tetragonal Ga₂Sr₃O₅Se [P4/mmm, No. 123] was studied in DFT (r2SCAN), where its calculated Eg equals 1.09 eV.
orthorhombic Co₂MgEr₂ [Cmmm, No. 65] was studied in DFT (r2SCAN) (remark: 4f moments left out), where its net magnetic moment μ equals 0.00 Bohr magnetons per atom.
Within DFT (r2SCAN), Fe2P [P-62m] is found to have a volumetric mass density of 7.21 g/cm3, an E_hull (compound itself excluded from the hull) of 19 meV atom⁻¹, an E_coh of 4.54 eV per atom and a density of states at the Fermi level of 0.44 per eV per atom. As measured, it has a density of 6.8 g/cm³ (hexagonal, 298 K).
(Mg, Ge)-codoped GaN (10^17.2 and 10^16.75 cm⁻³, respectively) grown at 700 °C, an anion share of 1 and a hydrogen partial pressure of 10^−4 bar was studied in our DFT code (r2SCAN) (remark: hydrogen from H2 or its compound with the anion, whichever gives it the lower chemical potential), where its 300 K Fermi level equals 0.230 eV and its acceptor ionisation energy equals 0.218 eV.
trigonal TiRb₂F₆ [P3̄m1, No. 164] was studied in r2SCAN+rVV10, where its volumetric mass density equals 3.97 g/cm3, its E_hull (compound itself excluded from the hull) equals -62 meV atom⁻¹ and its E_coh equals 4.91 eV per atom. In the lab, TiRb2F6 (P-3m1) shows a density of 3.6 g/cm³.
Within DFT (r2SCAN), tetragonal InPt₂U₂ [P4/mbm, No. 127] is found to have a calculated Eg of 0.00 eV. Experimentally, it has a band gap of 0 eV (U3Si2 type, a metal, no gap).
Within DFT (PBE), the tetragonal RuLu₂(100) surface [I4/mcm, No. 140] is found to have a work function φ of 2.38 eV.
Within r2SCAN+D4, orthorhombic GeSe [Cmc2₁, No. 36] is found to have an atomic volume of 24.2 Å³ per atom. As measured, GeSe (Pnma) has a volume of 22.57 Å³/atom (diffraction).
hexagonal AuLaBa [P6₃/mmc, No. 194] was studied in r2SCAN+rVV10, where its heat of formation equals -0.41 eV per atom.
TaC on 2.5 nm HfO2 and 0.5 nm SiO2, oxygen plane with 3 N, contact plane with 1 Mo was studied in Tsu-Esaki tunnelling with the PBEsol/HSE06 barrier and PBEsol band mass, where its base-10 logarithm of the gate leakage current density equals -4.64 A/cm².
the orthorhombic Al₂PtCa(010) surface [Cmcm, No. 63] was studied in DFT (PBE), where its specific surface energy equals 0.85 J/m².
monoclinic UO₅Se [P2₁/m, No. 11] was studied in r2SCAN+rVV10, where its volumetric mass density equals 6.36 g/cm3, its E_hull (compound itself excluded from the hull) equals -28 meV atom⁻¹ and its E_coh equals 5.51 eV per atom.
Within VASP (PBEsol), CuGaSe2, doped with 10^19 cm⁻³ Li, grown at 700 °C with anion share 1 and copper share 1 (remark: a lower limit) is found to have a solid solubility as log10(atoms/cm³) of 21.50.
Within DFT (r2SCAN), cubic BaI₂ [Fm3̄m, No. 225] is found to have a net magnetic moment μ of 0.00 Bohr magnetons per atom.
Ba5Cl2F8 [R3m] was studied in DFT (r2SCAN), where its net magnetic moment μ equals 0.00 Bohr magnetons per atom.
The (311) surface of Sc3Re [Fm-3m] was studied in DFT (PBE), where its specific surface energy equals 0.80 J/m².